Simulation summary

Compound & Symmetry & System & Method & Remark & Result & experimental value \\
\hline
beta-lithium aluminide & - & -1.5% uniaxial strain along [111] & PW91 & doubtful & ħω_p,ab 3.037 eV & - \\
rock-salt lead sulfide & - & +1.5% biaxial strain in the (001) plane & r2SCAN meta-GGA & - & volume per atom 27 A^3/atom & unstrained PbS (Fm-3m): volume 25.98 Å³/atom (200 K, diffraction) \\
CaNi$_{2}$ & Fd$\bar{3}$m, no. 227 & on the lattice of CaPd2 & DFT (PBEsol) & - & mean NN distance 2.844 Å; Ni-site bond length averaged over the 6 nearest neighbours 2.690 Å & - \\
zinc-blende cadmium sulfide & - & -1.2% biaxial strain in the (001) plane & HSE06 hybrid DFT & - & calculated VBM–CBM gap 1.8 eV & unstrained CdS (sphalerite, F-43m): band gap 2.42 eV (298 K) \\
Ga2BP3 & P3m1 & - & DFT (PBE) & - & calculated direct band gap 0.737 eV & - \\
TiNiGe half-Heusler & - & - & r2SCAN+rVV10 & - & volume per atom 15 A^3/atom & - \\
CaYGeH & P-6m2 & - & DFT-LDA & - & lowest optical phonon frequency at Γ (imaginary shown as negative) -98.69 1/cm & - \\
AlB2-type yttrium diboride & - & - & r2SCAN meta-GGA & - & calculated VBM–CBM gap 0.0 eV & band gap 0 eV (metallic, no gap) \\
LiAsF$_{6}$ (lithium hexafluoroarsenate) & R$\bar{3}$, no. 148 & - & DFT (PBEsol) & - & lowest optical phonon frequency at Γ (imaginary shown as negative) 90.14 1/cm & - \\
rhombohedral aluminum fluoride & - & -1.5% biaxial strain in the (0001) plane & PET-OMat-S (machine-learned potential) & - & E$_{strained}$ − E$_{unstrained}$ 0.994 meV atom⁻¹; mean in-plane normal stress in the tension-positive convention -0.931 GPa & - \\
α-boron & R$\bar{3}$m, no. 166 & at 2.5 GPa & PET-MAD-S 1.6 (machine-learned potential) & - & volume per atom 7 A^3/atom & B (R-3m) at ambient pressure: volume 7.32 Å³/atom (diffraction) \\
zinc-blende silver iodide & - & - & GFN1-xTB (tight binding) & - & direction-averaged hole mass m$_{h}$ (harmonic mean) 0.631 m₀ & - \\
A15 Mo$_{3}$Ga & - & on the lattice of Mo3Al & DFT (PBEsol) & - & resistivity ρ at 300 K 25 μΩ cm & - \\
rock-salt strontium selenide & Fm$\bar{3}$m, no. 225 & +3% biaxial strain in the (001) plane, other dimensions held & HSE06@PBE & - & calculated VBM–CBM gap 3.2 eV & unstrained SrSe (NaCl type, Fm-3m): band gap 3.81 eV (single crystal, 2 K, indirect, X conduction band to Gamma valence band) \\
Ba$_{2}$GeO$_{4}$ (barium orthogermanate) & I4/mmm, no. 139 & - & PET-OMat-S (machine-learned potential) & - & volume per atom 16 A^3/atom & - \\
zinc-blende BP & F-43m & -1.5% biaxial strain in the (111) plane & PET-MAD-S 1.6 (machine-learned potential) & - & Tr(κ$_{L}$)/3 at 300 K 538.0 W/mK; in-plane (⊥ c) lattice thermal conductivity at 300 K 542.7 W/mK; κ$_{L}$,c(300 K) 528.5 W/mK; mean κ$_{lat}$ of the monoisotopic crystal at T = 300 K 599.0 W/mK & unstrained BP (F-43m): thermal conductivity 490 W/(m K), thermal conductivity 350 W/(m K) (300 K); unstrained BP (zincblende, F-43m): thermal conductivity 4.6 W/(cm K) \\
hexagonal diamond silicon & P6$_{3}$/mmc, no. 194 & +1% uniaxial strain along [11-20] & MS2 & - & E$_{strained}$ − E$_{unstrained}$ 1.115 meV atom⁻¹; tension-positive uniaxial stress 1.829 GPa & - \\
ordered Sc$_{0.5}$In$_{0.5}$N & P4/mmm, no. 123 & - & PET-MAD-S 1.6 (machine-learned potential) & - & lowest optical phonon frequency at Γ (imaginary shown as negative) 169.3 1/cm & - \\
BaGaGeH & P3m1, no. 156 & - & r2SCAN0 & doubtful & calculated VBM–CBM gap 1.6 eV & - \\
Cr3Si-type Nb$_{3}$Sb & - & -1.2% uniaxial strain along [001] & r2SCAN meta-GGA & - & calculated VBM–CBM gap 0.0 eV & unstrained Nb3Sb (Pm-3n): band gap 0 eV (a metal, no gap) \\
Zn2SSe & P-4m2 & -1% biaxial strain in the (001) plane & PET-OMAD-S+D3(BJ) (machine-learned potential) & - & E$_{strained}$ − E$_{unstrained}$ 1.054 meV atom⁻¹; mean in-plane normal stress in the tension-positive convention -0.846 GPa & - \\
CuAu-type In$_{0.5}$Ga$_{0.5}$As & - & - & DFT (PBEsol) & - & bulk elastic modulus 61 GPa & - \\
MgAgAs-type LuAuSn & - & - & DFT (PBEsol) & - & ν$_{VRH}$ 0.289; isotropic aggregate V$_{P}$ 3.714 km/s; transverse wave speed c$_{T}$ in a polycrystalline solid 2.022 km/s; Debye characteristic temperature from elastic data 234.4 K & - \\
bcc tantalum & - & +1.5% biaxial strain in the (001) plane & DFT (PBEsol) & - & ρλ figure of merit for basal-plane transport 4.294 10⁻¹⁶ Ω m²; c-axis resistivity–mean free path product 3.963 10⁻¹⁶ Ω m²; E$_{strained}$ − E$_{unstrained}$ 5.911 meV atom⁻¹; mean in-plane normal stress in the tension-positive convention 3.463 GPa & - \\
BeZnS$_{2}$ & P$\bar{4}$m2, no. 115 & -3.6% uniaxial strain along [001] & DFT (PBEsol) & - & avg. transverse strain ε$_{T}$ 1.326 % & - \\
YRh$_{3}$C & Pm$\bar{3}$m, no. 221 & - & DFT (PBEsol) & - & enthalpy of formation -0.5 eV per atom & - \\
ZrTaC$_{2}$ & P4/nmm, no. 129 & - & DFT (PBEsol) & - & volume per atom 12 A^3/atom & - \\
YRu$_{2}$Si$_{2}$ & I4/mmm, no. 139 & on the lattice of LaRu2Si2 & DFT (PBEsol) & - & c-axis resistivity–mean free path product 10.27 10⁻¹⁶ Ω m² & - \\
L12 Pt$_{3}$Sn & - & at 8 GPa & DFT (PBEsol) & - & lattice parameter a 3.964 Å; density 18.77 g/cm3; mean NN distance 2.803 Å; shortest bond length from Sn to its first coordination sphere 2.803 Å; maximum distance from Sn to its first-shell neighbors 2.803 Å; relative volume change -3.148 % & Pt3Sn (L1_2, Pm-3m) at ambient pressure: a = 4.01 Å (298 K) \\
SrAg2Si2 & I4/mmm & - & DFT (PBEsol) & - & enthalpy of formation -0.4 eV per atom & - \\
NaMg$_{5}$ & P$\bar{6}$2m, no. 189 & - & PET-OMAD-S (machine-learned potential) & - & polycrystalline shear modulus in the Voigt-Reuss-Hill approximation 16.10 GPa; Young's modulus (Voigt–Reuss–Hill average) 40.72 GPa; largest normal-mode wavenumber at the simulation cell's Brillouin-zone center 236.9 1/cm; enthalpy of mixing ΔH$_{mix}$ with respect to pure P63/mmc sodium and P63/mmc magnesium 52.17 meV atom⁻¹; ν$_{VRH}$ 0.264; isotropic aggregate V$_{P}$ 5.460 km/s & - \\
Mg$_{4}$AgAu$_{3}$Sb$_{4}$ & P$\bar{4}$3m, no. 215 & - & LAK & doubtful: it includes the strain energy of another functional's geometry & alloy formation enthalpy from the F$\bar{4}$3m parent compounds MgAgSb and MgAuSb 2.017 meV atom⁻¹ & - \\